{"compound": "NaLiCdO₂", "space_group": "P3m1", "system": "+3% (112̄0) biaxial strain", "method": "r²SCAN+D4", "volume [Å³/atom]": 13}
{"compound": "HgTe", "space_group": "C222", "observed": "HgTe (F-43m): volume 33.70 Å³/atom (diffraction)", "method": "PET-OMat-S (machine-learned potential)", "volume [Å³/atom]": 33}
{"compound": "CaRu₂S₆", "space_group": "P3̄1m", "method": "HSE", "volume [Å³/atom]": 18}
{"compound": "BaSeO₄", "space_group": "I4₁/amd", "observed": "BaSeO4 (Pnma): volume 15.63 Å³/atom (293 K, diffraction)", "method": "PET-OMAD-S (machine-learned potential)", "volume [Å³/atom]": 18}
{"compound": "ilmenite-type SnTiO₃", "method": "vdW-DF-cx", "volume [Å³/atom]": 15}
{"compound": "MoW₃O₈", "space_group": "Pm3̄m", "method": "HISS", "volume [Å³/atom]": 10}
{"compound": "tetragonal WO₃", "space_group": "P4/ncc", "system": "-1.5% [110] uniaxial strain", "observed": "unstrained WO3 (P4/ncc): volume 13.74 Å³/atom (diffraction)", "method": "AM05", "volume [Å³/atom]": 13}
{"compound": "Y5C", "space_group": "C2/m", "method": "HSE", "volume [Å³/atom]": 28}
{"compound": "ScRhS", "space_group": "F4̄3m", "method": "r²SCAN", "volume [Å³/atom]": 17}
{"compound": "TiSn₂O₆", "space_group": "P3̄1m", "method": "SevenNet-l3i5 (machine-learned potential)", "volume [Å³/atom]": 12}
{"compound": "MoGeO2", "space_group": "C2/m", "system": "-1% biaxial strain in the (010) plane", "method": "DFT-LDA", "volume [Å³/atom]": 11}
{"compound": "MgZn₂CdTeSSe₂", "space_group": "Pm", "method": "HSE", "volume [Å³/atom]": 26}